First-principles data

| Compound | Space group | System | experiment | Method | Remark | Result |
|---|---|---|---|---|---|---|
| In5NAs3Sb | R3m, rhombohedral | at 1 GPa | - | DFT (r2SCAN) | - | atomic volume 26.5 A^3/atom |
| SnTe2 | R-3m | - | - | HSE06+D3(BJ) | without LO-TO splitting | highest Γ-point phonon frequency 192 cm⁻¹ |
| Hf3STe3Se2 | P1, triclinic | - | - | HISS | doubtful | theoretical band gap Eg 0.80 eV |
| copper(I) tetracyanoborate | P-43m, cubic | -2.4% biaxial strain in the (111) plane | - | DFT (r2SCAN) | - | theoretical minimum direct energy gap 3.532 eV |
| ScRu2RhB2 | Cmmm, orthorhombic | - | - | hybrid DFT (HSE06) | doubtful: it includes the strain energy of another functional's geometry | heat of formation -0.70 eV atom⁻¹ |
| ScZn2SbO6 | R3, rhombohedral | - | - | hybrid DFT (HSE06) | - | theoretical band gap Eg 4.49 eV |
| Sc3Y2GaN6 | P3m1 | on the lattice of Sc3In2GaN6 | - | DFT (LDA) | - | theoretical minimum direct energy gap 2.402 eV |
| Bi2GeS | I-42d, tetragonal | - | - | PBEsol+D3(BJ) | - | electronic DOS in a window of about ±0.2 eV centered on the Fermi energy 0.499 states/eV per atom |
| SrNiRuGe2 | I-4m2 | - | - | hybrid DFT (HSE06) | - | theoretical band gap Eg 0.00 eV |
| In3AuBi4 | I-42m, tetragonal | - | - | hybrid DFT (HSE06) | - | atomic volume 36.9 A^3/atom |
| As4SeS3Br4 | Cm | - | - | rVV10 | - | mh* (harmonic average over directions) 1.530 m_0; modulus of rigidity (Hill average) 9.46 GPa; Hill-averaged Young's modulus 25.02 GPa; highest zone-center phonon frequency of the computed cell 302.1 cm⁻¹; VRH Poisson's ratio 0.323 |
| WNb2C3 | Amm2, orthorhombic | on the lattice of WMo2C3 | - | DFT (r2SCAN) | - | mean nearest-neighbor separation 2.182 Å; average nearest-neighbor distance at the 6-coordinate Nb site 2.210 Å |
| TaZr3CN3 | Pmm2, orthorhombic | - | - | DFT (r2SCAN) | - | heat of formation -1.57 eV atom⁻¹ |
| LiCrSe2 | R3m, rhombohedral | - | - | PET-OMat-S (machine-learned potential) | without LO-TO splitting | highest Γ-point phonon frequency 395 cm⁻¹ |
| Pd2InAl | P4/mmm, tetragonal | - | - | DFT (PBEsol) | - | ρλ perpendicular to the c-axis 8.630 10⁻¹⁶ Ω m²; out-of-plane (c-axis) ρλ product 11.67 10⁻¹⁶ Ω m²; VRH Poisson's ratio 0.360; polycrystalline longitudinal sound velocity 4.708 km/s; polycrystalline transverse sound velocity 2.204 km/s; Debye temperature from elastic wave velocities 295.5 K |
| bismuth(III) oxide | R-3c, rhombohedral | - | Bi2O3 (β, tetragonal, P-421c): band gap 2.58 eV | rSCAN | - | theoretical minimum direct energy gap 3.154 eV |
| RbKIn2PbSn | Imm2, orthorhombic | - | - | hybrid DFT (HSE06) | - | excess enthalpy over a mechanical mixture of P4mm Rb2In2PbSn and P4mm K2In2PbSn 1.445 meV atom⁻¹ |
| selenium | Cmcm, orthorhombic | - | Se (P21/c): volume 29.25 Å³/atom (150 K, diffraction) | HSE06+D3 | - | atomic volume 31.1 A^3/atom |
| MgZrCo | Cmcm, orthorhombic | - | - | DFT (LDA) | - | electronic DOS in a window of about ±0.2 eV centered on the Fermi energy 0.637 states/eV per atom |
| ruthenium disulfide | P42/mnm, tetragonal | - | RuS2 (Pa-3): volume 14.72 Å³/atom (diffraction) | DFT (PBEsol) | - | atomic volume 16.9 A^3/atom |
| BaNiRhGe2 | I-4m2, tetragonal | - | - | hybrid DFT (HSE06) | - | electronic DOS in a window of about ±0.2 eV centered on the Fermi energy 0.451 states/eV per atom |
| K2ZnGeCl6 | R3, rhombohedral | +3% biaxial strain in the (10-10) plane | - | hybrid DFT (HSE06) | - | theoretical band gap Eg 4.88 eV |
| HgZnSSe | P63mc | - | - | hybrid DFT (HSE06) | without LO-TO splitting | highest Γ-point phonon frequency 323 cm⁻¹ |
| ScCoSi | P4/nmm | on the lattice of LuCoSi | - | PET-OMat-S (machine-learned potential) | - | lowest optical phonon frequency at Γ (imaginary shown as negative) 158.8 cm⁻¹ |